Computed values

r²SCAN predicts that a neutral C monovacancy (V$_{C}$) in TaNbCN [R3m, no. 160] (28-atom supercell) has a density of states within about 0.4 eV of the Fermi level of 0.315 states/eV per atom.
HSE06@PBE gives the (110) surface of zinc-blende SiGe [F-43m] (4.0 Å film, hydrogen-capped) an electron affinity of 2.6 eV.
GGA-PBEsol predicts that Al$_{2}$Ga$_{2}$Sb$_{3}$Bi [Pmm2, no. 25] has a transverse speed of sound in a polycrystal of 2.209 km/s and an elastic Debye temperature of 236.6 K.
HSEsol gives N incorporated on the O sublattice (N$_{O}$) in Föppl-structure LiO (sublattice concentration 1/16) a theoretical widest gap near the Fermi level of 1.557 eV, a theoretical gap between filled and empty levels of 0.000 eV, a net spin moment of the cell of 1 μB and a largest spin moment on one atom of 0.499 μB. Experiment gives undoped LiO (P63/mmc) an optical gap of 3.0 eV (powder, 295 K, UV/Vis diffuse reflectance).
rSCAN predicts that B$_{2}$AsSb [R3m, no. 160] has a theoretical band gap of 0.8 eV.
PET-OMat-S+D3(BJ) (machine-learned potential) gives a sheet of Sn2AsPCl2 [Pm] (1 layer) a cleavage energy of 0.3 J/m².
r²SCAN gives Si$_{2}$CGe(11$\bar{2}$0) surface [P3m1, no. 156] (5.1 Å thin film) a surface energy of 0.8 J/m².
LDA predicts that TlGaPAs(11$\bar{2}$0) surface [P3m1, no. 156] (4.1 Å thin film) has an electron affinity of 3.9 eV.
r²SCAN+D3(BJ) predicts that a sheet of In2SeS [P63mc] (3 layers) has a mean electron mass of 0.20 electron masses.
PW91 predicts that a (010) slab of BaScGeSi (roughly 8 angstroms thick, using the ordered phase's crystallographic axes, outermost germanium atoms replaced by lead) has a work function of 3.1 eV.
r²SCAN+rVV10 gives TaNb$_{2}$V$_{3}$N$_{6}$ [Amm2, no. 38] a density of states within about 0.4 eV of the Fermi level of 0.257 states/eV per atom.
WC predicts that Sn incorporated on the Ge sublattice (Sn$_{Ge}$) (site 2 of 2) in Ge$_{2}$PbC$_{3}$ [P3m1, no. 156] (sublattice concentration 1/8) has a density of states within about 0.4 eV of the Fermi level of 0.164 states/eV per atom.
GGA-PBEsol predicts that the (110) surface of delta′-Ti2N [I41/amd] (7.3 Å film) has a surface energy of 3.0 J/m².
PBE+D3(BJ) predicts that a neutral Nb vacancy in NbS2Cl2 [C2/m] (30-atom cell) (remark: doubtful) has a net spin moment of the cell of 1 μB.
AM05 gives beta-NaFeO2-type MgSiN$_{2}$ (remark: doubtful: it includes the strain energy of another functional's geometry) an energy of formation of -1.2 eV per atom.
SevenNet-l3i5 (machine-learned potential) predicts that Ag$_{2}$NiSn [Pmn2$_{1}$, no. 31] has a volume of 17 Å³ per atom.
GGA-PBEsol gives β-SbO$_{2}$(001) surface (9.1 Å thin film) a work function of 5.4 eV.
GGA-PBEsol predicts that Au$_{2}$AgSn(11$\bar{2}$0) surface [P$\bar{6}$m2, no. 187] (6.3 Å thin film) has a surface energy of 0.7 J/m².
GGA-PBE predicts that TaNbV$_{2}$O$_{8}$ [P$\bar{1}$, no. 2] has a density of 6.214 g/cm³, a mean distance to the nearest neighbour of 1.997 Å, a lattice constant a of 4.744 Å, a lattice constant b of 5.595 Å, a lattice constant c of 5.611 Å and a mean distance from Nb to its 6 nearest neighbours of 2.003 Å.
r²SCAN predicts that As incorporated on the Se sublattice (As$_{Se}$) (site 1 of 2) in Pt$_{2}$SSe$_{2}$Te [Pm, no. 6] (sublattice concentration 1/8) has a density of states within about 0.4 eV of the Fermi level of 0.242 states/eV per atom.
PET-MAD-S 1.6 (machine-learned potential) gives a neutral Pt-on-Al antisite defect (Pt$_{Al}$) (6-fold site) in Pt$_{2}$Al$_{3}$ [P$\bar{3}$m1, no. 164] (in-plane strain: -0.8% biaxial, plane: (0001), cell size: 45 atoms, μ_Al at the Al-rich limit) a defect formation energy of 4.4 eV.
GGA-PBE predicts that alpha-ZrSi(010) surface [Pnma, no. 62] (5.7 Å thin film) has a work function of 3.7 eV.
GGA-PBE gives the (100) surface of MgPbO2 [P4/nmm] (8.0 Å film) an ionization potential of 4.4 eV.
GGA-PBE predicts that HfZrN$_{2}$(11$\bar{2}$0) surface [P$\bar{6}$m2, no. 187] (9.4 Å thin film) has a work function of 3.8 eV.
RPBE predicts that L12 Ni$_{3}$Si has a mean Fermi velocity of 1.656 10⁵ m/s.
GGA-PBEsol gives Hf2Nb2C2PN [I4/mmm] a volume of 13 Å³ per atom.
LDA gives GaAlSe$_{3}$ [R32, no. 155] a shear modulus (Hill average) of 32.15 GPa, a Young's modulus (Hill average) of 84.59 GPa, an elastic constant C11 of 130.7 GPa, an elastic constant C12 of 61.93 GPa, an elastic constant C13 of 42.47 GPa and an elastic constant C33 of 133.5 GPa.
GGA-PBE gives a (110) film of RuFe (about 8 Å thick) a net moment of 1.5 μB per atom.
GGA-PBE predicts that beta-CoAl(110) surface (10.1 Å thin film) has a surface energy of 2.1 J/m².
PBE+D3(BJ) predicts that a sheet of Sn2GeS2Se4 [Cm] (2 layers) has a cleavage energy of 0.4 J/m².
PBE+D3(BJ) gives a 2D sheet of BiSbSe$_{2}$Te [R3m, no. 160] (1-layer) a cleavage energy of 0.4 J/m².
r²SCAN+rVV10 predicts that a 2D sheet of NbS$_{2}$ [R$\bar{3}$m, no. 166] (layer count 2) has a work function of 5.4 eV.